Cd4SSeTe2 [Pm], at 0.5 GPa / DFT (PBE) / lattice constant a: 7.314 Å / lattice constant b: 4.465 Å / lattice constant c: 7.734 Å / density: 5.363 g/cm³ / mean distance to the nearest neighbour: 2.666 Å / shortest distance from Cd to its first shell of neighbours: 2.562 Å
tetragonal Au<sub>4</sub>LaKO<sub>8</sub> [No. 82] / DFT (PBEsol) (remark: doubtful) / mean electron effective mass: 1.34 m_e
rhombohedral PbInS [No. 166], at 1 gigapascals / rev-vdW-DF2 / lattice constant a: 3.724 Å / lattice constant c: 42.38 Å / density: 6.930 g/cm³ / mean distance to the nearest neighbour: 2.682 Å / shortest distance from Pb to its first shell of neighbours: 3.017 Å / longest distance from Pb to its first shell of neighbours: 3.017 Å
C, sheet, -3% biaxial strain in its plane / rVV10 / energy relative to the unstrained cell: 65.75 meV/atom / mean in-plane stress, positive in tension: -14.18 N/m
hexagonal-diamond Ge / PET-MAD-S 1.6 (machine-learned potential) / elastic constant C44: 30.95 GPa / Poisson's ratio (Hill average): 0.237 / Vickers hardness (empirical estimate): 5.741 GPa / longitudinal speed of sound in a polycrystal: 4.590 km/s / transverse speed of sound in a polycrystal: 2.695 km/s / elastic Debye temperature: 312.6 K; vs observed: Ge (Fd-3m): Poisson's ratio = 0.207 (isotropic average of measured elastic constants), longitudinal speed of sound = 5400 m/s, transverse speed of sound = 3.1 km/s (293 K); Ge (diamond, Fd-3m): Knoop hardness = 800 kgf/mm² (298 K), Debye temperature = 360 K (mean value)
cubic TaFeCaPbO<sub>6</sub> [No. 216], at 12 gigapascals / DFT (PBE) (remark: doubtful) / net magnetic moment: 0.10 μB/atom
GaAlN2 [C2/m] / WC (remark: doubtful: it includes the strain energy of another functional's geometry) / formation energy: -0.80 eV/atom
PtVS<sub>2</sub>Se<sub>2</sub>, ultrathin sheet / DFT-LDA / net magnetic moment: 0.17 μB/atom
hexagonal MoNi<sub>6</sub>Si<sub>6</sub> [No. 191], -1.2% (0001) biaxial strain / MACE-MPA-0 (machine-learned potential) (remark: without LO-TO splitting) / highest zone-center phonon frequency: 462 cm-1
CuSbS2 [Pnma], -0.5% uniaxial strain along [001] / HSE06 hybrid DFT / calculated band gap: 1.48 eV; vs observed: unstrained CuSbS2 (Pnma): band gap = 1.5 eV (approximate)
rhombohedral NbVCB [No. 160], cell parameters taken from VNbCN / BLYP / mean Fermi velocity: 3.787 10⁵ m/s
monoclinic Mn<sub>4</sub>Pd<sub>3</sub>Pt<sub>2</sub>Fe<sub>3</sub> [No. 10] / PET-OMat-S (machine-learned potential) (remark: not the ground state) / volume: 14.1 Å³/atom